{"compound": "WSTe", "space_group": "R3m, rhombohedral", "system": "2D sheet, 3-layer", "method": "PBE+D3(BJ)", "cleavage energy E_cl [J/m2]": 0.9}
{"compound": "lithium cyanamide (Li2CN2)", "space_group": "I4/mmm, tetragonal", "system": "(1 0 0) surface, 7.4-Å-thick slab", "method": "DFT (PBE)", "electron affinity (EA) [eV]": 1.4}
{"compound": "CsCl-type AgCd", "system": "(1 1 0) surface, 11.7-Å-thick slab", "method": "r²SCAN+D3(BJ)", "WF [eV]": 4.5}
{"compound": "Ge4N4OS", "space_group": "Cm", "system": "neutral Ge interstitial, 30-atom cell", "method": "PBE0", "theoretical energy gap between occupied and unoccupied states [eV]": 2.854}
{"compound": "ZrTiN2", "space_group": "P4/mmm", "method": "MACE-MPA-0 (machine-learned potential)", "atomic volume [Å³/atom]": 11}
{"compound": "alpha-cristobalite GeO2", "space_group": "P41212", "method": "DFT (PBEsol)", "highest Γ-point phonon frequency of the simulation cell [cm^-1]": 907.8}
{"compound": "titanium orthosilicate (TiSiO4)", "space_group": "P2/c, monoclinic", "system": "(0 0 1) surface, 4.5-Å-thick slab", "method": "DFT (PBE)", "remark": "doubtful: it includes the strain energy of another functional's geometry", "surface energy γ [J/m2]": 1.1}
{"compound": "Ti2Pt2GeSi", "space_group": "R3m", "method": "PW91", "theoretical E_g^dir [eV]": 1.209}
{"compound": "Janus SnSSe", "space_group": "P3m1", "method": "DFT-LDA", "atomic volume [Å³/atom]": 23}
{"compound": "SiGe2N4", "space_group": "P21/m", "system": "(010) surface, 7.6 Å film", "method": "SevenNet-0 (machine-learned potential)", "surface energy γ [J/m2]": 2.0}
{"compound": "La2SbBi", "space_group": "R-3m, rhombohedral", "system": "Va_Sb^0 defect, 28-atom simulation cell", "method": "DFT-LDA", "density of states N(E) averaged over approximately E_F ± 0.4 eV [states/eV per atom]": 0.319}
{"compound": "Ga2Al2GeO8", "space_group": "C2/m, monoclinic", "system": "(0 0 1) surface, 22.9-Å-thick slab", "method": "DFT (PBEsol)", "E_vac − E_VBM [eV]": 6.8}
{"compound": "iron phosphorus trisulfide (FePS3)", "space_group": "C2/m, monoclinic", "method": "DFT-LDA", "maximum spin magnetic moment on a single atom [μB]": 2.962, "measured": "ordered moment = 4.52 μB (monoclinic layered, single crystal, for Fe, 2 K, single-crystal neutron diffraction)"}
{"compound": "MoReS2Se2", "space_group": "P1", "method": "DFT-LDA", "density of states N(E) averaged over approximately E_F ± 0.4 eV [states/eV per atom]": 0.403}
{"compound": "PtPdSi", "space_group": "I-4m2, tetragonal", "system": "(1 0 0) surface, 10.2-Å-thick slab", "method": "DFT (PBE)", "mean NN distance [Å]": 2.442, "separation of the film's two opposite outermost atomic planes [Å]": 8.143, "separation of the closest pair of atoms [Å]": 2.414}
{"compound": "Sr3ZrTi2O9", "space_group": "P-3, trigonal", "system": "Bi_Ti defect, 1-in-6 replacement", "method": "PW91", "total spin moment m_s of the cell [μB]": 0.998, "maximum spin magnetic moment on a single atom [μB]": 0.175}
{"compound": "InAlGa2As3Sb", "space_group": "Cm", "method": "SevenNet-l3i5+D3(BJ) (machine-learned potential)", "bulk elastic modulus [GPa]": 58}
{"compound": "RbAgIn2Br8", "space_group": "P-1, triclinic", "method": "DFT (PBEsol)", "CBM effective mass [m_0]": 0.36}
{"compound": "ZrTi2N3", "space_group": "Immm", "system": "(001) surface, 18.4 Å film", "method": "DFT-LDA", "density of states N(E) averaged over approximately E_F ± 0.2 eV [states/eV per atom]": 0.431}
{"compound": "CsRbBa2I6", "space_group": "Pmn2_1, orthorhombic", "method": "PET-MAD-S 1.6 (machine-learned potential)", "E_f [eV atom⁻¹]": -2.1}
{"compound": "palladium silicide (Pd2Si)", "space_group": "I4/mmm, tetragonal", "system": "Au_Pd defect, 1-in-16 doping, with +1.5% equibiaxial strain parallel to (001)", "method": "PW91", "density of states N(E) averaged over approximately E_F ± 0.4 eV [states/eV per atom]": 0.441}
{"compound": "TiSiC2", "space_group": "P3m1, trigonal", "system": "N_C defect (next to 1 Si and 3 Ti), at a (0001) biaxial strain of -1.5% (ordered structure's axes), site fraction 1/16", "method": "revTPSS", "remark": "doubtful: it includes the strain energy of another functional's geometry", "substitutional energy [eV]": -2.3}
{"compound": "4H-Ge", "space_group": "P63/mmc", "system": "neutral Ge vacancy (site 2 of 2), 32-atom cell, from the pure elements", "method": "DFT-LDA", "remark": "doubtful: it includes the strain energy of another functional's geometry", "E_f [eV]": 2.6}
{"compound": "ω-titanium", "system": "(10-10) surface, 6.6-Å-thick slab", "method": "rev-vdW-DF2", "theoretical E_gap [eV]": 0.0, "measured": "bulk Ti (P63/mmc): band gap = 0 eV (a metal, no gap)"}
{"compound": "ordered Hf0.5Zr0.5O2", "space_group": "I4_1/a, tetragonal", "system": "(1 1 0) surface, 7.1-Å-thick slab", "method": "DFT (PBE)", "remark": "doubtful: it includes the strain energy of another functional's geometry", "surface energy γ [J/m2]": 0.9}
{"compound": "Sb2S2BrI", "space_group": "Pmn2_1, orthorhombic", "system": "2D sheet, 1-layer slab", "method": "DFT-LDA", "electron affinity (EA) [eV]": 4.2}
{"compound": "face-centered cubic ruthenium", "system": "(0 0 1) surface, 15.1-Å-thick slab", "method": "DFT (PBE)", "density of states N(E) averaged over approximately E_F ± 0.2 eV [states/eV per atom]": 1.318}
{"compound": "SnGeSb4Te8", "space_group": "P2/m", "system": "sheet, 2 layers", "method": "DFT-LDA", "E_vac − E_VBM [eV]": 4.9}
{"compound": "SnS", "space_group": "Pnma", "system": "(010) surface, 6.0 Å film", "method": "DFT (PBE)", "E_vac − E_VBM [eV]": 4.8, "measured": "SnS (Pnma): ionisation energy = 4.71 eV (single crystal, 300 K, XPS)"}
{"compound": "zirconium monosulfide (ZrS)", "system": "(10-10) slab, thickness ≈ 12 Å, Se substituted for the outermost S", "method": "DFT (PBEsol)", "mean NN distance [Å]": 2.574, "out-of-plane distance between the outermost atoms [Å]": 11.16, "first-neighbor distance from a substitutional site to the film's host atoms [Å]": 2.716}
{"compound": "ordered Hf0.8Zr0.2N", "space_group": "Immm, orthorhombic", "system": "(0 1 0) surface, 4.5-Å-thick slab", "method": "DFT (PBEsol)", "density of states N(E) averaged over approximately E_F ± 0.2 eV [states/eV per atom]": 0.453}
{"compound": "Ga4SeS3", "space_group": "Imm2", "system": "neutral Se vacancy, 32-atom cell, from the pure elements", "method": "SevenNet-0+D3(BJ) (machine-learned potential)", "E_f [eV]": 2.1}